{"formula": "Ag/MgS(1 ML)/GaAs(110)", "xc": "LDA", "electron barrier [eV]": 1.41, "log10 of the density of mid-gap states [per eV and cm²]": 13.92, "work of separation [J/m²]": 1.35, "pinning slope S": 0.37}
{"formula": "Heusler SnHfCo2", "xc": "r2SCAN", "largest atomic moment [μB]": 1.23, "magnetisation [T]": 0.39, "size of the spin polarisation at Fermi level [%]": 100, "lead of parallel spins over the best other order [meV per magnetic atom]": 126, "experimental value": "net moment 0.502 μB/atom (or 2.15 when corrected for impurity phases, extrapolated to 0 K, by SQUID magnetometry, on an arc-melted, annealed sample)"}
{"formula": "SiC: 4H-SiC with 1 Al and 2 C added, and 2 Si removed, in charge state −1, structure 0215f9", "xc": "PBEsol", "energy from the start [eV]": -4.41}
{"formula": "Ca2PBr", "sg": "R-3m, No. 166", "xc": "r2SCAN", "calculated least direct gap [eV]": 2.20}
{"formula": "CaCu2O4", "sg": "I41/amd", "case": "face: (0 0 1)", "xc": "r2SCAN, with faces that PET-OMat relaxed and DFT didn't", "formation energy of a 5 nm particle, from slabs that a learned potential alone relaxed [eV per atom]": -1.361}
{"formula": "Ru6EuLaB4", "sg": "Pmmm, No. 47", "xc": "r2SCAN", "density [g/cm³]": 9.69, "energy above competing phases [meV/atom]": 37, "cohesive energy [eV/atom]": 6.12, "states at Fermi level [per eV per atom]": 0.73}
{"formula": "VNaRb2O4", "sg": "P21/m, No. 11", "xc": "r2SCAN", "electron self-trapping energy [eV]": 0.89, "depth of the self-trapped electron's level [eV]": 2.00, "depth of the level of an electron self-trapped on V [eV]": 2.00}
{"formula": "Cs3SbTe4", "sg": "P1, No. 1", "xc": "r2SCAN+rVV10", "volume [Å³ per atom]": 46.7}
{"formula": "VZrAs", "sg": "I4/mmm, No. 139", "xc": "r2SCAN+rVV10", "energy of formation [eV per atom]": -0.99}
{"formula": "WO2", "sg": "P63/mmc, No. 194", "xc": "r2SCAN", "calculated band gap [eV]": 1.22}
{"formula": "GaSe grown at 800 °C (anion share 0.75) with Zn at a doping level of 10^17.6 cm⁻³", "xc": "r2SCAN", "remark": "in holes, at the solubility limit", "log10 of the doping limit per cm³": 17.69}
{"formula": "CuInTe2", "sg": "I-42d", "xc": "r2SCAN with spin-orbit coupling", "share of the conduction edge's spins on one axis in r2SCAN [%]": 50, "overall share of the conduction edge's spins on one axis in r2SCAN [%]": 50, "valley splitting of the valence edge in r2SCAN [meV]": 0.000}
{"formula": "CaRb2H4", "sg": "I4/mmm, No. 139", "xc": "HSE06", "calculated least direct gap [eV]": 4.42}
{"formula": "Ba2MgB2O6", "sg": "R-3m, No. 166", "xc": "r2SCAN", "volume [Å³ per atom]": 12.4, "experimental value": "volume 12.38 Å³/atom (diffraction)"}
{"formula": "Sn2Ca2Cs5Cl13", "sg": "I4mm, No. 107", "xc": "HSE06", "calculated band gap [eV]": 1.59}
{"formula": "SrP2N4", "sg": "P21, No. 4", "xc": "r2SCAN", "energy of formation [eV per atom]": -1.02}
{"formula": "(0 0 1)-oriented Nb3Sr2Ba2O10 surface", "sg": "I4/mmm, No. 139", "xc": "r2SCAN+rVV10", "surface energy [J/m²]": 0.98}
{"formula": "Hg3Cu2Ni2Ti4", "sg": "I4/mmm, No. 139", "xc": "r2SCAN", "remark": "the magnetic order is undecided", "net moment [μB per atom]": 0.00}
{"formula": "SnGeO3", "sg": "R-3", "xc": "HSE06+D3", "calculated band gap [eV]": 2.60}
{"formula": "CsCl-type AgY", "xc": "r2SCAN", "density [g/cm³]": 6.86, "energy above competing phases [meV/atom]": -55, "cohesive energy [eV/atom]": 3.82, "states at Fermi level [per eV per atom]": 0.56}
{"formula": "PdCuO2", "sg": "Pmmm, No. 47", "xc": "r2SCAN", "net moment [μB per atom]": 0.00}
{"formula": "OsBa2H6", "sg": "Fm-3m, No. 225", "xc": "G0W0@r2SCAN, before the exciton", "calculated band gap by G0W0, before the exciton [eV]": 3.49}
{"formula": "SnS, doped with 10^19.7 cm⁻³ Na, grown at 450 °C with anion share 1", "xc": "r2SCAN", "log10 of the holes per cm³": 20.00, "log10 of the compensating charge per cm³": 13.2, "supersaturation [eV]": -0.208}
{"formula": "threefold oxygen vacancy next to both dopants in (Ti, Sr) co-doped HfO2 at Δμ(O) = −2 eV", "xc": "HSE06", "correlation energy U [eV]": 1.15, "binding energy [eV]": 2.80}
{"formula": "wülfingite (ZnO2H2)", "case": "start: r²SCAN", "xc": "GW (G0W0@r2SCAN)", "calculated band gap [eV]": 6.06}
{"formula": "BaCeAs2", "sg": "R-3m", "case": "(10-14) surface", "xc": "r2SCAN+rVV10", "surface energy [J/m²]": 0.65}
{"formula": "(0 0 1)-oriented Sn4IrLi surface", "sg": "I4/mcm, No. 140", "xc": "PBE", "surface energy [J/m²]": 0.47}
{"formula": "PaOS", "sg": "P4/nmm, No. 129", "xc": "PBE", "energy of formation [eV per atom]": -2.68}
{"formula": "OsTcHf2", "sg": "Fm-3m, No. 225", "xc": "r2SCAN", "net moment [μB per atom]": 0.00}
{"formula": "rocksalt ScP", "xc": "r2SCAN", "energy of formation [eV per atom]": -1.69, "experimental value": "formation enthalpy -343 kJ/mol (298 K, Knudsen effusion at 1767-2209 K)"}
{"formula": "(1 0 0)-oriented CuGeP2 surface", "sg": "I-42d, No. 122", "xc": "r2SCAN", "work function [eV]": 4.87}
{"formula": "ScOI", "sg": "R-3m, No. 166", "xc": "HSE06+D3", "net moment [μB per atom]": 0.00}